Calculated properties

coesite (SiO2) in C2/c, -0.8% uniaxial strain along [001]
functional: DFT-r2SCAN
volume per atom: 11.4 Å^3/atom
experimental value: unstrained SiO2 (C2/c): volume 11.39 Å³/atom (diffraction)

ordered In₀.₅Al₀.₅As in P3m1, trigonal, -3% biaxial strain in (112̄0), no Poisson relaxation
functional: evGW0@r2SCAN
calculated lowest direct band-gap energy E_dir: 1.915 eV

CaGeS₂ in Fd3̄m, cubic
functional: DFT-PBEsol
remark: without LO-TO splitting
highest Γ-point phonon frequency: 259 cm⁻¹

ordered Ga₀.₄Al₀.₆P in Cm, monoclinic, [100] axis strained uniaxially by +1.5%
functional: DFT-HSE06
E_onset (α = 10 μm⁻¹): 3.784 eV
reflectance R at λ = 589 nm: 25.09 %
refractive index at a wavelength of 589 nm: 3.007
extinction coefficient at 589 nm: 0.000
refractive index at a wavelength of 193 nm: 2.227
extinction coefficient at 193 nm: 3.101

Mg₂HfGa in P4/mmm, tetragonal
functional: DFT-PBEsol
average DOS within approximately ±0.2 eV of the Fermi level: 0.421 states/eV per atom
mean magnitude of the group velocity on the Fermi surface: 5.245 10⁵ m/s

CuPS₃ in P4₂/mnm, tetragonal
functional: SCAN0
calculated lowest direct band-gap energy E_dir: 3.107 eV
experimental value: band gap 2.2 eV (298 K, UV-vis diffuse reflectance)

Ba₂ZnBi₂ in Ibam, orthorhombic
functional: DFT-r2SCAN
volume per atom: 38.0 Å^3/atom
experimental value: volume 36.96 Å³/atom (200 K, diffraction)

KIn₂GaI₄ in P2/m, monoclinic
functional: GAM
remark: doubtful
CBM effective mass: 0.36 mₑ

KLaO₂ in P6₃/mmc, hexagonal, at 10 GPa
functional: DFT-PBEsol
c33: 140.0 GPa
c44: 36.28 GPa
VRH Poisson's ratio: 0.324
vL (polycrystal): 5.702 km s⁻¹
vt (polycrystal): 2.911 km s⁻¹
elastic Debye temperature θD: 383.0 K

RhMnNi2Se8 in C2/m, at 1 GPa
functional: rVV10
remark: not the ground state
magnetic moment: 0.21 μB per atom

FeCo₃Al₄ in P4/mmm, tetragonal
functional: DFT-r2SCAN
magnetic moment: 0.05 μB per atom

YLuCr₂O₈ in I4̄m2, tetragonal, (001)-layered antiferromagnetic order
functional: DFT-PBEsol
average DOS within approximately ±0.4 eV of the Fermi level: 0.440 states/eV per atom
largest on-site spin moment: 0.805 Bohr magnetons
E − E(FM start): 32.24 meV per Cr atom

Ti₅Al₃ in Cmmm, orthorhombic
functional: DFT-PBEsol
elastic Debye temperature θD: 529.0 K

NaIn₄I₅ in R3̄m, rhombohedral, (0001) in-plane biaxial strain of +1.2%
functional: PET-OMat-S (machine-learned potential)
strain energy per atom: 0.482 meV/atom
mean in-plane stress (negative in compression): 0.147 GPa

Ni₂AgCu₅ in Pmm2, orthorhombic, [100] axis strained uniaxially by -2%
functional: DFT-r2SCAN
average DOS within approximately ±0.2 eV of the Fermi level: 0.481 states/eV per atom
strain energy per atom: 2.389 meV/atom
σ (uniaxial, tension positive): -3.324 GPa

ZrWCrC in P6̄m2, hexagonal
functional: BEEF-vdW
volume per atom: 13.8 Å^3/atom